{"compound": "C₄Si₃Sn", "space_group": "Amm2", "system": "uniaxial [100] strain of -1.6%", "method": "HSE06@PBE", "theoretical bandgap energy [eV]": 1.49}
{"compound": "Na6O2BrI", "space_group": "P4/mmm", "method": "HSE06@PBE", "theoretical minimum direct band gap [eV]": 3.385}
{"compound": "GeSi₇", "space_group": "Pm", "system": "uniaxial [001] strain of -2.4%", "method": "Tersoff (force field)", "remark": "without LO-TO splitting", "highest optical phonon frequency at Γ [cm⁻¹]": 543}
{"compound": "MoO₆Te", "space_group": "Pmn2₁", "system": "-0.5% (010) biaxial strain", "method": "rev-vdW-DF2", "volume [Å³/atom]": 12.1}
{"compound": "CdHgS₃Zn", "space_group": "P3m1", "method": "DFT-PBE", "theoretical bandgap energy [eV]": 0.42}
{"compound": "Ag₂FTe₂Y", "space_group": "Cmmm", "method": "DFT-PBE", "remark": "doubtful: it includes the strain energy of another functional's geometry", "E_f [eV per atom]": -1.15}
{"compound": "Fe₂O₆PbSn", "space_group": "R3", "system": "sheared by +6.75% between the [11̄00] and [112̄0] axes", "method": "DFT-PBEsol", "total magnetic moment per atom [μ_B/atom]": 0.00}
{"compound": "Ga₂SSe", "space_group": "P6̄m2", "system": "-1% (0001) biaxial strain", "method": "HSE06@PBE", "theoretical bandgap energy [eV]": 2.00}
{"compound": "Al₅InN₆", "space_group": "Cm", "method": "DFT-PBE", "theoretical minimum direct band gap [eV]": 2.712}
{"compound": "CdHgTe₂", "space_group": "R3m", "system": "with the lattice vectors of HgZnTe₂", "method": "DFT-PBEsol", "remark": "doubtful: the gap is so narrow that the bands may be crossed or inverted", "theoretical bandgap energy [eV]": 0.04}
{"compound": "NbO₄Ru", "space_group": "Cmmm", "method": "LAK", "mean density of states in a window of roughly ±0.2 eV centred on EF [states/eV per atom]": 0.538}
{"compound": "eta-Cu₂In", "space_group": "P6₃/mmc", "method": "DFT-PBEsol", "volume [Å³/atom]": 14.5}
{"compound": "CGe₇Si₈", "space_group": "C2", "method": "DFT-r2SCAN", "volume [Å³/atom]": 19.5}
{"compound": "Au₄GaPb", "space_group": "R3", "method": "RPBE", "mean density of states in a window of roughly ±0.2 eV centred on EF [states/eV per atom]": 0.355}
{"compound": "AsBiF₁₂Li₂", "space_group": "P1̄", "method": "HSE06@PBE", "theoretical minimum direct band gap [eV]": 4.916}
{"compound": "AgBiCl₄", "system": "free-standing 2D crystal, with the lattice vectors of NaBiCl₄", "method": "HSE06@PBE", "ionization potential [eV]": 7.40}
{"compound": "SSeW", "space_group": "R3m", "method": "r²SCAN+rVV10", "remark": "doubtful: it includes the strain energy of another functional's geometry", "E_f [eV per atom]": -0.77}
{"compound": "S₃SeSnTi", "space_group": "P3m1", "system": "+2.4% (0001) biaxial strain", "method": "PBE+D3(BJ)", "volume [Å³/atom]": 21.8}
{"compound": "SSeSnZn", "space_group": "R3m", "method": "MACE-MPA-0 (machine-learned potential)", "elastic constant C11 [GPa]": 51.01, "elastic constant C12 [GPa]": 27.13, "elastic constant C13 [GPa]": 14.74, "elastic constant C33 [GPa]": 41.57, "elastic constant C44 [GPa]": -15.93}
{"compound": "In5NP2As2", "space_group": "R3m", "method": "MACE-MPA-0 (machine-learned potential)", "bulk modulus [GPa]": 66}
{"compound": "CaPb₂Sn", "space_group": "P4/mmm", "method": "LAK", "mean density of states in a window of roughly ±0.2 eV centred on EF [states/eV per atom]": 0.323}
{"compound": "Ba2FeTaO6", "space_group": "P4/mmm", "system": "-1.2% uniaxial strain along [100]", "method": "DFT-PBE", "remark": "not the ground state", "total magnetic moment per atom [μ_B/atom]": 0.42}
{"compound": "Al₂LaO₆Y", "space_group": "R32", "system": "-2% (0001) biaxial strain", "method": "PET-MAD-S 1.6 (machine-learned potential)", "energy difference ΔE with respect to the unstrained lattice [meV atom⁻¹]": 12.71, "average in-plane stress (tensile positive) [GPa]": -9.951}
{"compound": "Ag₃IrTi₄", "space_group": "P4/mmm", "system": "with the lattice vectors of Ti₄IrCu₃", "method": "DFT-PBE", "mean density of states in a window of roughly ±0.2 eV centred on EF [states/eV per atom]": 1.138}
{"compound": "KS₂Y", "space_group": "R3̄m", "system": "at p = 3 GPa", "method": "CHGNet 0.3.0+D3(BJ) (machine-learned potential)", "remark": "without LO-TO splitting", "highest optical phonon frequency at Γ [cm⁻¹]": 249}
{"compound": "tetragonal BaTiO3", "space_group": "P4mm", "method": "DFT-r2SCAN", "volume [Å³/atom]": 13.0, "measured": "volume 12.81 Å³/atom (298 K, diffraction)"}
{"compound": "Au₂In", "space_group": "P6₃/mmc", "system": "at p = 2.5 GPa", "method": "AM05", "mean density of states in a window of roughly ±0.2 eV centred on EF [states/eV per atom]": 0.270}
{"compound": "Al₁₀NbW", "space_group": "P312", "system": "ε_biax = +3% in the (0001) plane, all other strains zero", "method": "DFT-r2SCAN", "remark": "doubtful", "mean density of states in a window of roughly ±0.4 eV centred on EF [states/eV per atom]": 0.287}
{"compound": "KZnInH6", "space_group": "P-6m2", "method": "DFT-PBEsol", "density [g cm⁻³]": 2.795, "⟨dNN⟩ [Å]": 1.804, "cell parameter a [Å]": 5.867, "c-axis length [Å]": 4.491, "average distance from the In site to its 3 nearest neighbors [Å]": 1.729}
{"compound": "In4PAs3", "space_group": "Amm2", "method": "GFN1-xTB (tight binding)", "remark": "without LO-TO splitting", "highest optical phonon frequency at Γ [cm⁻¹]": 321}
{"compound": "GeHfO₈Si₂", "space_group": "Pmm2", "method": "r²SCAN+rVV10", "hole effective mass (harmonic mean over directions) [m_e]": 2.797}
{"compound": "BaO₆SrV₂", "space_group": "P4/mmm", "method": "DFT (LDA)", "D(EF) [states/eV per atom]": 0.342}